Calculated properties

Calculations on CoCu$_{2}$Ti (P4mm, No. 99) (+1.5% biaxial strain parallel to (001)) with r²SCAN (remark: doubtful: it includes the strain energy of another functional's geometry) yield a strain energy of 1.199 meV per atom.

With GGA-PBEsol, we obtain for Ag$_{6}$SbSn (Pmm2, No. 25) (+1% biaxial strain parallel to (001)) an atomic volume of 18.5 Å³/atom.

Calculations on NiP$_{4}$Si$_{3}$ (I-42m, No. 121) with GGA-PBEsol yield a unit-cell parameter a of 5.163 Å, a lattice parameter c of 10.35 Å, a mass density of 3.211 g/cm³, a mean distance to the closest neighbouring atom of 2.191 Å, a shortest P–neighbor distance in the first coordination shell of 2.142 Å and a distance from phosphorus to the furthest atom in its first coordination sphere of 2.279 Å. Experiment gives it a = 5.16, c = 10.35 Å.

With GFN1-xTB (tight binding), we obtain for WMoS3Se (P3m1) (remark: doubtful: it relaxed to a cell whose proportions differ from the given one's by over 8%) an atomic volume of 17.7 Å³/atom.

Calculations on a 2D slab of ordered TiS$_{0.5}$Se$_{1.5}$ with PW91 yield an electron affinity (EA) of 5.67 eV.

With WC, we obtain for iron diarsenide (Pnnm, No. 58) a calculated E$_{gap}$ of 0.25 eV. Measurements on it find a band gap of 0.2 eV (marcasite).

With WC, we obtain for C$_{5}$NbTa$_{3}$W (Imm2, No. 44) (remark: doubtful: it includes the strain energy of another functional's geometry) a ΔE$_{f}$ of -0.50 eV per atom.

With GGA-PBEsol, we obtain for alpha-quartz silica (P3$_{1}$21, No. 152) (+1.5% biaxial strain parallel to (0001)) an atomic volume of 13.3 Å³/atom. Measurements on unstrained SiO2 (P3221) find a volume of 12.58 Å³/atom (298 K, diffraction).

With MS2, we obtain for As$_{2}$Ga$_{3}$P (P3m1, No. 156) an atomic volume of 22.2 Å³/atom.

With PBEsol+U, we obtain for CoCsF$_{4}$Li (P4/mmm, No. 123) (at p = 4.5 GPa) a maximum site-projected spin moment of 2.716 Bohr magnetons.

With GGA-PBE, we obtain for GeSiTaTi (Pmmm, No. 47) a ΔE$_{f}$ of -0.33 eV per atom.

With DFT-LDA, we obtain for I$_{2}$P$_{2}$SbTa (P-6m2, No. 187) (at p = 1.5 GPa) an atomic volume of 25.0 Å³/atom.

With HSE06@PBE, we obtain for ordered InSe$_{0.25}$S$_{0.75}$ (P1, No. 1) (+1.5% biaxial strain in (001), no Poisson relaxation) a calculated smallest valence-to-conduction band gap at the same k-point of 2.142 eV.

Calculations on AgFeO2 (R-3m) (+1.5% uniaxial strain along [1-100]) with WC yield a net magnetic moment μ of 0.26 Bohr magnetons per atom.

Calculations on ordered Sn$_{0.0625}$Ge$_{0.0625}$Si$_{0.875}$ (P-42m, No. 111) with mBJ yield a calculated E$_{gap}$ of 0.96 eV.

With BLYP, we obtain for N$_{7}$NbZr$_{6}$ (R-3m, No. 166) (-1% biaxial strain parallel to (0001)) a density of states within about 0.4 eV of the Fermi energy of 0.337 states/eV per atom.

With revTPSS, we obtain for LuPb2AsO6 (P4/mmm) (remark: doubtful: it includes the strain energy of another functional's geometry) a ΔE$_{f}$ of -1.64 eV per atom.

With LDA (VWN), we obtain for AlN$_{2}$Y (P4/mmm, No. 123) an electron effective mass of 0.08 m₀.

With DFT-LDA, we obtain for ordered Cd$_{0.5}$Zn$_{0.5}$Se (R3m, No. 160) (+2% biaxial strain in (0001), no Poisson relaxation) a strain energy of 7.643 meV per atom and an average in-plane normal stress (+ tensile, − compressive) of 2.588 GPa.

Calculations on CoPt (R-3m, No. 166) (fixed RuCo cell) with GGA-PBEsol yield a density of states within about 0.4 eV of the Fermi energy of 1.421 states/eV per atom and a maximum site-projected spin moment of 1.704 Bohr magnetons. Measurements on CoPt (P4/mmm) find an ordered moment of 1.7 μB (for Co, on a powder).

Calculations on Ge$_{5}$Sn (Imm2, No. 44) with GGA-PBEsol yield a distance from germanium to the furthest atom in its first coordination sphere of 2.641 Å.

With WC, we obtain for Zn3GaPAs2 (P-6m2) a density of states within about 0.2 eV of the Fermi energy of 0.527 states/eV per atom.

Calculations on Co$_{3}$Ge$_{2}$PtSi$_{2}$ (Pm, No. 6) (at p = 3 GPa) with DFT-LDA (remark: doubtful: the average over energy may be far from the value at the Fermi level itself, and can even change the other way) yield a density of states within about 0.2 eV of the Fermi energy of 0.397 states/eV per atom.

Calculations on Al$_{2}$Ga$_{4}$P$_{3}$Sb$_{3}$ (P-4m2, No. 115) (uniaxially strained by -2.4% along [110]) with GGA-PBE yield a strain energy of 3.156 meV per atom and an applied uniaxial stress (σ > 0 for tension) of -1.590 GPa.

Calculations on HfN$_{3}$Nb$_{2}$ (P-3m1, No. 164) with GGA-PBEsol yield an atomic volume of 10.8 Å³/atom.

Calculations on AsGaInN (R3m, No. 160) (at p = 3 GPa) with PBE+rVV10L yield a density of states within about 0.2 eV of the Fermi energy of 0.243 states/eV per atom.

Calculations on Ga$_{3}$InN$_{3}$Sb (P3m1, No. 156) (-2.4% biaxial strain parallel to (0001)) with rVV10 yield a density of states within about 0.2 eV of the Fermi energy of 0.129 states/eV per atom, a strain energy of 17.63 meV per atom and an average in-plane normal stress (+ tensile, − compressive) of -7.311 GPa.

Calculations on glaserite-type Cr$_{2}$K$_{3}$NaO$_{8}$ (uniaxially strained by +3% along [0001]) with r²SCAN (remark: doubtful) yield a direction-averaged hole mass m$_{h}$ (harmonic mean) of 3.792 m₀.

Calculations on NaLiV2O6 (C2/c) (-2% biaxial strain in the (001) plane) with GGA-PBEsol yield a unit-cell parameter a of 9.807 Å, a unit-cell parameter b of 9.840 Å, a lattice parameter c of 5.821 Å, a mass density of 2.897 g/cm³, a mean distance to the closest neighbouring atom of 1.777 Å and a shortest V–neighbor distance in the first coordination shell of 1.648 Å. Measurements on NaLiV2O6 (C2/c) find a = 10.184, b = 9.067, c = 5.832 Å (X-ray diffraction, on the paper's own axes).

With HSE06@PBE, we obtain for a 2D slab of boron nitride (biaxial strain ε$_{∥}$ = -0.75%) an ionization potential (IP) of 6.59 eV.

With PW91, we obtain for AsHMg$_{2}$ (P4/mmm, No. 123) a density of states within about 0.2 eV of the Fermi energy of 0.080 states/eV per atom, a G$_{VRH}$ of 38.80 GPa, a Young's modulus (Voigt–Reuss–Hill average) of 95.61 GPa, a c$_{11}$ of 111.5 GPa, a c$_{12}$ of 46.15 GPa and a c$_{13}$ of 16.67 GPa.

Calculations on LiNaNb$_{2}$O$_{6}$ (R3, No. 146) (at p = 2 GPa) with GGA-PBEsol (remark: doubtful) yield a shortest Li–neighbor distance in the first coordination shell of 2.173 Å and a distance from lithium to the furthest atom in its first coordination sphere of 2.196 Å.